When NaB15 (Imma) is calculated with B3LYP, the lattice constant a is 5.847 Å, the lattice constant b is 10.262 Å and the lattice constant c is 8.464 Å. Experiment gives it a = 5.847, b = 10.298, c = 8.415 Å (diffraction, on the paper's own axes).
When diamond (carbon) is calculated with vdW-DF2, the lattice constant a is 3.604 Å. When C (Fd-3m) is measured, a = 3.567 Å (diamond, 298 K, natural specimen, X-ray diffraction).
We ran MS2 on dithallium telluride (C2/c) and found that its lattice constant a is 15.647 Å, its lattice constant b is 8.902 Å, its lattice constant c is 30.977 Å and its cell angle β is 100.44 degrees.
When PbFeO(BO3) (Pnma) is calculated with revTPSS, the lattice constant a is 6.729 Å, the lattice constant b is 5.944 Å and the lattice constant c is 8.679 Å. When it is measured, a = 6.984, b = 5.974, c = 8.345 Å (diffraction, on the paper's own axes).
We ran r2SCAN on AlB2-type chromium diboride and found that its lattice constant a is 2.964 Å and its lattice constant c is 3.082 Å. Measurements on it find a = 2.973 Å (hexagonal).
When epsilon-iron monosilicide is calculated with vdW-DF2, the lattice constant a is 4.538 Å. Experiment gives FeSi (P213) a = 4.487 Å (single crystal, powder X-ray diffraction).
When NaCl-type ytterbium monosulfide is calculated with PBE, the lattice constant a is 5.582 Å. Measurements on YbS (Fm-3m) find a = 5.68 Å.
When LaPdBi (F-43m) is calculated with MS2, the lattice constant a is 6.856 Å. Experiment gives it a = 6.82 Å.
We ran revPBE on niobium pentabromide (P-1) (remark: it relaxed far from the starting structure) and found that its lattice constant a is 8.798 Å, its lattice constant b is 10.021 Å, its lattice constant c is 11.200 Å, its cell angle α is 112.87 degrees, its cell angle β is 81.76 degrees and its cell angle γ is 120.10 degrees.
When mercury indium sulfide thiospinel is calculated with SCAN, the lattice constant a is 10.911 Å. Experiment gives it a = 10.83 Å (spinel).
When RbCu2VS4 (rubidium copper vanadium sulfide) (Ama2) is calculated with r2SCAN+rVV10, the lattice constant a is 7.301 Å, the lattice constant b is 18.083 Å and the lattice constant c is 5.365 Å. In experiments on it, a = 7.382, b = 18.187, c = 5.413 Å (293 K, diffraction, on the paper's own axes).
We ran PBE on zirconium triiodide (Pmmn) and found that its lattice constant a is 6.689 Å, its lattice constant b is 14.145 Å and its lattice constant c is 8.205 Å. In the lab, it shows a = 6.679, b = 12.594, c = 7.292 Å (293 K, diffraction, on the paper's own axes).
When RbInS2 (rubidium indium sulfide) (C2/c) is calculated with revTPSS, the lattice constant a is 11.206 Å, the lattice constant b is 11.206 Å, the lattice constant c is 15.786 Å and the cell angle β is 100.24 degrees. In experiments on it, a = 11.065, b = 11.064, c = 15.58 Å (single crystal, 153 K, single-crystal X-ray diffraction, on the paper's own axes).
When sodium metaborate (R-3c) is calculated with BEEF-vdW, the lattice constant a is 12.002 Å and the lattice constant c is 6.602 Å. In the lab, NaBO2 (R-3c) shows a = 11.925, c = 6.439 Å (X-ray diffraction).
We ran vdW-DF3-opt2 on C14 HfMn2 and found that its lattice constant a is 4.853 Å and its lattice constant c is 8.072 Å. In experiments on HfMn2 (P63/mmc), a = 4.995, c = 8.213 Å (MgZn2 type, X-ray powder diffraction).
We ran rev-vdW-DF2 on cubic Laves phase cerium dialuminide and found that its lattice constant a is 7.929 Å. Measurements on it find a = 8.06 Å (C15 (Cu2Mg type), diffraction).
We ran optB86b-vdW on tantalum tetrachloride (C2/m) and found that its lattice constant a is 11.768 Å, its lattice constant b is 6.764 Å, its lattice constant c is 8.201 Å and its cell angle β is 131.75 degrees. Measurements on TaCl4 (C2/m) find a = 11.898, b = 6.775, c = 8.145 Å (diffraction cell quoted from ICSD 402406, on the paper's own axes).
We ran r2SCAN on europium(III) phosphate (P2_1/c) and found that its lattice constant a is 6.367 Å, its lattice constant b is 6.914 Å, its lattice constant c is 8.053 Å and its cell angle β is 126.39 degrees. Experimentally, it has b = 6.862 Å (diffraction, on the paper's own axes).
When skutterudite cobalt triantimonide is calculated with revPBE, the lattice constant a is 9.167 Å. In the lab, it shows a = 9.039 Å (skutterudite, 298 K).
When KBOC (R3m) is calculated with BEEF-vdW, the lattice constant a is 10.204 Å and the lattice constant c is 9.041 Å. Experiment gives it a = 10.062, c = 8.836 Å (293 K, diffraction).
When orthorhombic CuFe2S3 is calculated with HSE06+D3 (remark: D3 may have made this false), the lattice constant a is 6.178 Å, the lattice constant b is 11.031 Å and the lattice constant c is 6.440 Å. In the lab, CuFe2S3 (Pnma) shows a = 6.231, b = 11.117, c = 6.467 Å (single crystal, 293 K, single-crystal X-ray diffraction, on the paper's own axes).
When tetragonal Nb5Ge3 is calculated with r2SCAN+D3, the lattice constant a is 10.142 Å and the lattice constant c is 5.105 Å. Experiment gives it a = 10.146, c = 5.136 Å (W5Si3 type).
When monoclinic Ga2S3 (Cc) is calculated with rVV10, the lattice constant a is 11.249 Å, the lattice constant b is 6.478 Å, the lattice constant c is 7.137 Å and the cell angle β is 121.06 degrees. When it is measured, a = 11.127, b = 6.412, c = 7.038 Å (monoclinic alpha'-Ga2S3, 300 K, powder XRD, on the paper's own axes).
We ran r2SCAN on cubic nickel diselenide and found that its lattice constant a is 6.030 Å. In the lab, it shows a = 5.96 Å (pyrite).
We ran PBEsol on spinel CdIn2O4 (Fd-3m) and found that its lattice constant a is 9.188 Å. Experimentally, it has a = 9.167 Å (spinel).
When CsCeCdSe3 (cesium cerium cadmium selenide) (Cmcm) is calculated with AM05, the lattice constant a is 4.379 Å, the lattice constant b is 16.125 Å and the lattice constant c is 11.315 Å. Experiment gives it a = 4.388, b = 15.758, c = 11.424 Å (153 K, diffraction, on the paper's own axes).
We ran rev-vdW-DF2 on BaLa2In2S7 (barium lanthanum indium sulfide) (Pbam) and found that its lattice constant a is 11.587 Å, its lattice constant b is 12.385 Å and its lattice constant c is 4.071 Å.
We ran optB86b-vdW on 3R-zirconium dichloride and found that its lattice constant a is 3.380 Å and its lattice constant c is 19.382 Å. Experiment gives it a = 3.382, c = 19.378 Å (3-layer polytype, single crystal, single-crystal X-ray diffraction).
We ran PBE on Ba5(BO3)3F (Pnma) and found that its lattice constant a is 7.730 Å, its lattice constant b is 15.036 Å and its lattice constant c is 10.349 Å. When it is measured, a = 7.608, b = 14.83, c = 10.287 Å (293 K, diffraction, on the paper's own axes).
When palladium hydride (Fm-3m) is calculated with LDA, the lattice constant a is 4.040 Å. When it is measured, a = 4.1 Å (NaCl type, approximate value).
We ran vdW-DF-cx on hexagonal CrH (P63/mmc) and found that its lattice constant a is 2.650 Å and its lattice constant c is 4.307 Å. Experimentally, CrH (P63/mmc) has a = 2.727 Å (hcp).
We ran LDA on RbBa2P5O15 (Pc) and found that its lattice constant a is 8.537 Å, its lattice constant b is 7.199 Å, its lattice constant c is 13.587 Å and its cell angle β is 128.39 degrees.